[DFT (r2SCAN)] BaSiF6 (barium fluorosilicate) in R-3m, rhombohedral: theoretical energy band gap = 8.79 eV
[DFT (r2SCAN)] Os2CaO6 in P4_2/mnm, tetragonal: theoretical energy band gap = 0.25 eV
[hybrid DFT (HSE06)] HfRa2O4 in Pbam, orthorhombic: theoretical energy band gap = 4.00 eV
[HSE06 with spin-orbit coupling] SnIn3Pt3PdTi4Li3 in Cm, monoclinic: theoretical energy band gap = 1.11 eV
[hybrid DFT (HSE06)] W2SnMg4O12 in R-3, rhombohedral: theoretical energy band gap = 4.48 eV
[hybrid DFT (HSE06)] Ga2Ti6O in Fm-3m, cubic: theoretical energy band gap = 0.31 eV
[r²SCAN+rVV10] GaAlGe4As2 in R3m: theoretical energy band gap = 0.66 eV
[hybrid DFT (HSE06)] TiMgCs2Si2 in P-4m2, tetragonal: theoretical energy band gap = 0.49 eV
[r²SCAN+rVV10] ZnSi2As2Se2 in P-42m, tetragonal: theoretical energy band gap = 1.04 eV
[hybrid DFT (HSE06)] PtSnO3 in R-3: theoretical energy band gap = 1.93 eV
[hybrid DFT (HSE06)] low quartz (silicon dioxide): theoretical energy band gap = 7.78 eV; vs experimental value: band gap = 9.0 eV (quartz, approximate)
[r²SCAN+rVV10] Si3C in P-4m2: theoretical energy band gap = 0.00 eV
[DFT (r2SCAN)] Pb3(AsO4)2 (trilead diarsenate) in P2_1/c, monoclinic: theoretical energy band gap = 3.93 eV
[hybrid DFT (HSE06)] Hf2BiLaO7 in P4_3, tetragonal: theoretical energy band gap = 4.63 eV
[GW (G0W0@r²SCAN)] Be2LiCsI3BrCl2 in C2, monoclinic: theoretical energy band gap = 6.64 eV
[hybrid DFT (HSE06)] Ga2GeTe in Pmc2_1, orthorhombic: theoretical energy band gap = 0.90 eV
[hybrid DFT (HSE06)] luzonite-type Ga3InAs4: theoretical energy band gap = 0.92 eV; vs experimental value: In0.25Ga0.75As (alloy, F-43m): band gap = 1.18 eV (film, strained on GaAs, optical measurement)
[an optimally tuned hybrid] B2PN in I-42d, tetragonal: theoretical energy band gap = 3.57 eV
[an optimally tuned hybrid with spin-orbit coupling] chalcopyrite CuBTe2: theoretical energy band gap = 1.72 eV
[an optimally tuned hybrid with spin-orbit coupling] HfSnO4 in P21212: theoretical energy band gap = 5.55 eV
[hybrid DFT (HSE06)] Th2Bi2O6Se in I4/mmm, tetragonal: theoretical energy band gap = 0.95 eV
[hybrid DFT (HSE06)] chalcopyrite magnesium silicon phosphide in I-42d, tetragonal: theoretical energy band gap = 1.99 eV; vs experimental value: band gap = 2.03 eV (chalcopyrite)
[DFT (r2SCAN)] GaZn2CuPd2 in Pmc2_1, orthorhombic: theoretical energy band gap = 0.00 eV
[DFT (r2SCAN)] columbite-type zinc metavanadate: theoretical energy band gap = 2.45 eV; vs experimental value: ZnV2O6 (C2/m): band gap = 2.09 eV (powder, diffuse reflectance)